Computed values

| crystal | symmetry | case | theory | volume [Å³/atom] | experimental value |
|---|---|---|---|---|---|
| hcp Co | P6_3/mmc | - | DFT (r2SCAN) | 10.6 | volume = 11.07 Å³/atom (diffraction) |
| NiCo7 | Pmm2 | (001) biaxial strain, ε = -0.75% | DFT (PBEsol) | 10.2 | - |